| formula | symmetry | functional | remark | result | observed |
|---|---|---|---|---|---|
| MnAl5 | P-62m | r²SCAN | - | E_f -0.09 eV atom⁻¹ | - |
| HfZr₂O(33-1) surface | C2/c | r²SCAN | - | work function Φ 3.10 eV | - |
| SrZnAsF | P4/nmm | the study of doping limits (r2SCAN, against HSE06's band edges) | - | n-type doping limit below the CBM 0.26 eV; E_F − E_V at the p-type doping limit -0.77 eV; higher of the two doping limits, each measured into the gap from its band edge 0.26 eV | - |
| Y3Pd2In3 | P-62m | r²SCAN | - | E_f -0.82 eV atom⁻¹ | - |
| Ga₇Te₁₀(21-31) surface | R32 | r2SCAN+rVV10 | perhaps lowered by a distortion | surface formation energy 0.49 J m-2 | - |
| ZnIn₂TeS₃ | P3m1 | r2SCAN+rVV10 | - | atomic volume 25.1 Å³/atom | - |
| Ga₂BiP | I-42d | HSEsol | - | total magnetic moment per atom 0.00 μ_B/atom | - |
| MoGaGe(0001) surface | P3₂12 | the study of adsorption in HSE06 (starting from r2SCAN's structures) | - | E_ads of CO (HSE06) -2.15 eV | - |
| Mg₃ZnO₄ | Pm-3m | HSE | - | calculated band gap E_g 4.21 eV | - |
| Sc₃Sn₇ | Cmmm | r²SCAN | - | calculated density 6.76 g/cm3; energy above the lowest-energy combination of other phases 44 meV/atom; E_coh 3.87 eV atom⁻¹; DOS at E_F 0.36 per eV per atom | - |
| SrZnOSe(10-10) surface | P6₃mc | RPBE | - | DFT (RPBE) adsorption energy for H* 0.55 eV | - |
| AgSbSO₂F₆ | P2₁/c | r²SCAN | - | E_ST (electron) 1.10 eV; electron polaron level below the CBM 2.22 eV | - |
| Mg₄PdAl₃Cr₄S₁₆ | P2/m | HSE | - | calculated density 3.17 g/cm3; energy above the lowest-energy combination of other phases 37 meV/atom | - |
| SrRh₆Ge₄ | P-6m2 | r²SCAN | - | atomic volume 15.7 Å³/atom | - |
| NaLuCl₄ | Pbcn | an estimate of Ce³⁺'s light (PBEsol ΔSCF and a learned potential's force constants) | - | estimated Ce³⁺ Stokes shift 0.15 eV; estimated bandwidth of each component of the Ce³⁺ emission doublet at room temperature 151 meV | - |
| tulameenite (FePt₂Cu) | - | r²SCAN | - | calculated density 15.46 g/cm3; energy above the lowest-energy combination of other phases 21 meV/atom; E_coh 5.29 eV atom⁻¹; DOS at E_F 0.29 per eV per atom | density = 14.9 g/cm³ (tulameenite) |
| SnSb₂Te₃ | P3m1 | r2SCAN+rVV10 | - | calculated density 6.42 g/cm3; energy above the lowest-energy combination of other phases 5 meV/atom; E_coh 2.92 eV atom⁻¹; DOS at E_F 0.02 per eV per atom | - |
| V₆MnSi(210) surface | Pm-3 | r²SCAN | on (210), O nearest to V, H to Mn | r²SCAN barrier height ΔE‡ for dissociating adsorbed H₂O 0.22 eV; r2SCAN TS energy for H₂O dissociation relative to the gas-phase molecule and clean surface -0.847 eV | - |
| Re₇Fe₃ | P2₁ | r²SCAN | - | calculated band gap E_g 0.00 eV | - |
| LuVO4 | C2/m | HSE | - | atomic volume 14.6 Å³/atom | LuVO4 (I41/amd): volume = 12.80 Å³/atom (298 K, diffraction) |
| TaOsSi(11-21) surface | P-62m | r²SCAN | - | H adsorption energy (r2SCAN) -0.82 eV; OH adsorption energy (r2SCAN) -1.45 eV; r2SCAN adsorption energy of H relative to that of OH 0.63 eV | - |
| lithium metathiogermanate (Li₂GeS₃) | Cmc2₁ | r²SCAN | - | hydrogenic donor binding energy 256.3 meV; donor Bohr radius 4.16 Å; effective static dielectric constant seen by a point charge 7.0 | - |
| NbB₃ | C2/c | r²SCAN | - | E_f -0.52 eV atom⁻¹ | - |
| BiB₃₁N₃₂ | Imm2 | HSE06+D3 | - | atomic volume 9.2 Å³/atom | - |